DFT results

| Crystal | Space group | System | Theory | Result | experiment |
|---|---|---|---|---|---|
| NbMoPt4Si6 | Pm | -0.5% uniaxial strain along [010] | PBEsol | lattice constant a 5.477 Å; lattice constant b 3.513 Å; lattice constant c 9.209 Å; density 10.66 g/cm³; mean distance to the nearest neighbour 2.442 Å; shortest distance from Si to its first shell of neighbours 2.393 Å | - |
| AgSeVO5 | Pbcm | -1.5% biaxial strain in the (100) plane | PBEsol | lattice constant a 4.072 Å; lattice constant b 20.06 Å; lattice constant c 5.177 Å; density 4.992 g/cm³; mean distance to the nearest neighbour 1.773 Å; shortest distance from V to its first shell of neighbours 1.616 Å | - |
| KLaTi2O6 | Pmm2 | - | PBEsol | lattice constant a 3.890 Å; lattice constant b 7.813 Å; lattice constant c 3.890 Å; density 5.194 g/cm³; mean distance to the nearest neighbour 2.090 Å | - |
| Ce2CoZrO6 | Fm-3m | - | PBE | lattice constant a 7.956 Å; density 6.943 g/cm³; mean distance to the nearest neighbour 2.116 Å | - |
| BaSr2Co2O6 | I4/mmm | - | PBE+U | lattice constant a 3.964 Å; lattice constant c 20.60 Å | - |
| RbNiBO3 | P212121 | - | PBE+U | lattice constant a 6.988 Å; lattice constant b 7.002 Å; lattice constant c 7.003 Å | - |
| SnBeTe2 | R-3m | at 3 GPa | PBEsol | lattice constant a 3.941 Å; lattice constant c 20.70 Å; density 6.850 g/cm³; mean distance to the nearest neighbour 2.766 Å; mean distance from the Be site to its 6 nearest neighbours 2.664 Å | - |
| GaAl2BN4 | P3m1 | - | PBE | lattice constant a 3.027 Å; lattice constant c 9.866 Å; density 4.040 g/cm³; mean distance to the nearest neighbour 1.781 Å | - |
| CsCl-type nickel monoaluminide | - | -1% uniaxial strain along [111] | PBEsol | lattice constant a 2.857 Å; density 6.101 g/cm³; mean distance to the nearest neighbour 2.454 Å; shortest distance from Ni to its first shell of neighbours 2.454 Å; longest distance from Ni to its first shell of neighbours 2.481 Å; mean transverse strain 0.204 % | unstrained NiAl (B2, Pm-3m): a = 2.887 Å; unstrained NiAl (Pm-3m): density = 5.86 g/cm³ |
| NaCoZr2F11 | C2/m | - | PBE | lattice constant a 9.179 Å; lattice constant b 6.804 Å; lattice constant c 7.859 Å; density 3.566 g/cm³; mean distance to the nearest neighbour 2.058 Å; β of the conventional cell 116.1 ° | a = 9.037, b = 6.7, c = 7.725 Å (diffraction, on the paper's own axes) |
| VSeTe | - | 2D slab, +3% uniaxial strain along a shortest lattice vector | PBE | lattice constant a 3.573 Å; lattice constant b 5.941 Å; mean distance to the nearest neighbour 2.577 Å; height between the outermost atoms 3.512 Å; shortest distance from V to its first shell of neighbours 2.497 Å; longest distance from V to its first shell of neighbours 2.719 Å | - |
| FeCoPtNi | Pmm2 | - | PBEsol | lattice constant a 2.611 Å; lattice constant b 3.506 Å; lattice constant c 5.216 Å; density 12.82 g/cm³; mean distance to the nearest neighbour 2.499 Å; shortest distance from Fe to its first shell of neighbours 2.499 Å | - |
| InAg3O2 | Cmme | at 6 GPa | r2SCAN | lattice constant a 6.168 Å; lattice constant b 8.372 Å; lattice constant c 7.475 Å; density 8.095 g/cm³; mean distance to the nearest neighbour 2.118 Å; shortest distance from Ag to its first shell of neighbours 2.101 Å | - |
| hexagonal Ge2Sb2Te5 | P-3m1 | +1% uniaxial strain along [1-100] | rev-vdW-DF2 | lattice constant a 4.308 Å; lattice constant c 17.05 Å; density 6.260 g/cm³; mean distance to the nearest neighbour 3.003 Å; shortest distance from Ge to its first shell of neighbours 2.987 Å; longest distance from Ge to its first shell of neighbours 3.020 Å | unstrained Ge2Sb2Te5 (trigonal, P-3m1): a = 4.226, c = 17.281 Å (single crystal), density = 6.441 g/cm³ (X-ray density) |
| Si6GeSn5 | P3m1 | -1% biaxial strain in the (0001) plane | PBE | lattice constant a 4.173 Å; lattice constant c 20.99 Å; density 4.377 g/cm³; mean distance to the nearest neighbour 2.493 Å; shortest distance from Sn to its first shell of neighbours 2.584 Å; longest distance from Sn to its first shell of neighbours 2.862 Å | - |
| Pb6S5Se | C2/m | - | PBEsol | lattice constant a 13.28 Å; lattice constant b 5.936 Å; lattice constant c 8.399 Å; density 7.842 g/cm³; mean distance to the nearest neighbour 2.947 Å; β of the conventional cell 108.4 ° | - |
| InCoO3 | Pm-3m | - | PBEsol | lattice constant a 3.701 Å; density 7.266 g/cm³; mean distance to the nearest neighbour 2.004 Å | - |
| PbSrTi2O6 | P4/mmm | at 20 GPa | r2SCAN | lattice constant a 5.394 Å; lattice constant c 3.816 Å; density 7.277 g/cm³; mean distance to the nearest neighbour 2.064 Å; shortest distance from Sr to its first shell of neighbours 2.681 Å; longest distance from Sr to its first shell of neighbours 2.697 Å | - |
| Ta2PdS6 | C2/m | - | PBE+D3(BJ) | lattice constant a 11.58 Å; lattice constant b 3.247 Å; lattice constant c 9.842 Å; density 6.532 g/cm³; mean distance to the nearest neighbour 2.401 Å; β of the conventional cell 114.8 ° | a = 11.787, b = 3.272, c = 9.971 Å (diffraction, on the paper's own axes) |
| FeCo2Ni3 | P2/m | +1% biaxial strain in the (001) plane | LDA | lattice constant a 4.294 Å; lattice constant b 2.433 Å; lattice constant c 5.919 Å; density 9.396 g/cm³; mean distance to the nearest neighbour 2.400 Å; shortest distance from Co to its first shell of neighbours 2.400 Å | - |
| PtBi4 | P4/nbm | - | PBE | lattice constant a 6.722 Å; lattice constant c 6.424 Å; density 11.80 g/cm³; mean distance to the nearest neighbour 2.958 Å; shortest distance from Pt to its first shell of neighbours 2.958 Å; longest distance from Pt to its first shell of neighbours 2.958 Å | - |
| PbSnPSb | R3m | - | PBE+D3(BJ) | lattice constant a 4.296 Å; lattice constant c 26.93 Å; density 5.538 g/cm³; mean distance to the nearest neighbour 2.647 Å | - |
| Ca3Cu2O4Cl2 | I4/mmm | +1.2% uniaxial strain along [001] | r2SCAN | lattice constant a 3.832 Å; lattice constant c 21.80 Å; density 3.966 g/cm³; mean distance to the nearest neighbour 2.233 Å; shortest distance from Ca to its first shell of neighbours 2.464 Å; longest distance from Ca to its first shell of neighbours 2.494 Å | unstrained Ca3Cu2O4Cl2 (I4/mmm): a = 3.863 Å (powder) |
| ZnGa6SiN8 | Pm | at 9 GPa | PBEsol | lattice constant a 5.426 Å; lattice constant b 3.094 Å; lattice constant c 10.14 Å; density 6.085 g/cm³; mean distance to the nearest neighbour 1.860 Å; shortest distance from N to its first shell of neighbours 1.704 Å | - |